Computed values

| Formula | Space group | System | Theory | Remark | Result | experiment |
|---|---|---|---|---|---|---|
| Hg1 Se1 Te1 Zn1 | Pmm2 | +0.5% biaxial strain in the (100) plane | SevenNet-0 (machine-learned potential) | - | volume 30.2 Å³ per atom | - |
| Co1 Na1 O2 | P-3m1 | - | MACE-MPA-0 (machine-learned potential) | - | volume 10.0 Å³ per atom | - |
| 4H-SnS2 | P63mc | - | r2SCAN+D3(BJ) | - | energy of formation -0.61 eV per atom | SnS2 (P-3m1): formation enthalpy = -150 kJ/mol (298 K, thermochemical tables) |
| Ge4 Si1 Sn1 | P3m1 | -2.25% biaxial strain in the (11-20) plane | r2SCAN | - | lowest optical phonon at the zone centre (negative if imaginary) 45.25 cm⁻¹ | - |
| Se3 Te1 W2 | P-3m1 | - | PBE+D3(BJ) | - | energy of formation -0.41 eV per atom | - |
| N1 Zr1 | P6$_3$/mmc | - | r2SCAN | - | bulk modulus 259 GPa | N1 Zr1 (cubic rocksalt, Fm-3m): bulk modulus = 249 GPa |
| AgSbO2 | P4mm | - | PBE+D3(BJ) | - | hole mass (harmonic mean over directions) 0.652 m_e | - |
| Cd1 F3 K1 | P4/mmm | on the lattice of KCoF3 | PBE | - | calculated band gap 2.92 eV | - |
| Hf3S5Se | P3m1 | - | PBE+D3(BJ) | - | density 6.506 g/cm³; mean distance to the nearest neighbour 2.550 Å; lattice constant a 3.618 Å; lattice constant c 17.44 Å; mean distance from the Hf site to its 6 nearest neighbours 2.558 Å | - |
| Bi1 Li1 O2 | P4mm | +3% biaxial strain in the (100) plane | MACE-MPA-0+D3(BJ) (machine-learned potential) | doubtful: the cell's symmetry or starting geometry may have kept it from a lower structure | energy relative to the unstrained cell 0.548 meV/atom; mean in-plane stress, positive in tension 0.242 GPa | - |
| Rb3Cl2Br | P-6m2 | - | PBE+D3(BJ) | doubtful | hole mass (harmonic mean over directions) 2.518 m_e | - |
| SrBaO2 | R-3m | at 4 GPa | AM05 | - | volume 18.3 Å³ per atom | - |